First-principles data

calcite lutetium borate (No. 167) was studied in PBEsol, where its density equals 6.94 g/cm³. Experiment gives LuBO3 (phase not stated) a density of 6.9 g/cm³.

Within r2SCAN, PaRh6GeAs3 (No. 187) is found to have a volume of 15.6 Å³ per atom.

orthorhombic perovskite potassium calcium chloride was studied in HSE06, where its calculated band gap equals 6.99 eV.

Cs2LiF3 (No. 63) was studied in r2SCAN0, where its formation energy equals -2.99 eV per atom.

Ac2CdTe4 (Fd-3m) was studied in r2SCAN+rVV10, where its magnetic moment equals 0.00 μB per atom.

Within r2SCAN, SrRu2As2 (No. 139) is found to have a density of 7.34 g/cm³, an energy above competing phases of -117 meV/atom, a cohesive energy of 4.79 eV/atom and a states at Fermi level of 0.32 per eV per atom.

MnGa2 (No. 65) was studied in r2SCAN+rVV10, where its density equals 7.27 g/cm³, its cohesive energy equals 3.31 eV/atom and its states at Fermi level equals 0.318 per eV per atom.

potassium hexafluoromanganate(IV) (K2MnF6) (No. 186) was studied in r2SCAN+U, where its volume equals 14.3 Å³ per atom.

Hg2AlCl4 (No. 2) was studied in r2SCAN+D4, where its density equals 4.87 g/cm³ and its energy above competing phases equals 1 meV/atom.

Within r2SCAN, BaAl4 (No. 139) is found to have a density of 3.45 g/cm³, an energy above competing phases of -107 meV/atom, a cohesive energy of 3.56 eV/atom and a states at Fermi level of 0.23 per eV per atom. In the lab, it shows a density of 3.54 g/cm³ (X-ray density).

Within HSE06, Cs2AgSnAs2Cl (No. 119) is found to have a calculated band gap of 0.00 eV.

RbCu2I2Br (No. 63) was studied in HSE06, where its calculated band gap equals 3.48 eV.

ScB2C (Cmmm) was studied in r2SCAN, where its magnetic moment equals 0.00 μB per atom.

K2Ag(CN)2 (I4/mmm) was studied in r2SCAN, where its volume equals 24.1 Å³ per atom.

TiOF (P21/c) was studied in r2SCAN+U, where its calculated band gap equals 1.13 eV.

ZnThN2 (No. 129) was studied in r2SCAN, where its density equals 9.10 g/cm³, its energy above competing phases equals 226 meV/atom and its cohesive energy equals 5.13 eV/atom.

Within PBE, Li3NiAs2 (Pn-3m) is found to have a volume of 16.1 Å³ per atom.

Within PBE, Co (P63/mmc) is found to have a volume of 10.9 Å³ per atom. When Co (Fm-3m) is measured, the volume is 11.13 Å³/atom (diffraction).

Within r2SCAN+rVV10, Rb2HgBr4 (No. 11) is found to have a density of 4.50 g/cm³, an energy above competing phases of 16 meV/atom and a cohesive energy of 2.57 eV/atom.

Within G0W0 with the Bethe-Salpeter equation (from r2SCAN), LiLa2HO3 (No. 71) (remark: estimated for the indirect exciton, with the direct one at 4.29 eV) is found to have a calculated optical gap by G0W0 and the Bethe-Salpeter equation of 3.53 eV.

Ti3Pt(100) (No. 221) was studied in r2SCAN, where its surface energy equals 2.20 J/m².

Within r2SCAN+rVV10, CsBiCl6 (No. 225) is found to have a magnetic moment of 0.00 μB per atom.

Within PBE, ThAs2O7 (No. 15) is found to have a volume of 20.8 Å³ per atom.

Within r2SCAN, CaPbMnO4 (No. 41) is found to have a density of 6.99 g/cm³, an energy above competing phases of 93 meV/atom and a cohesive energy of 4.92 eV/atom.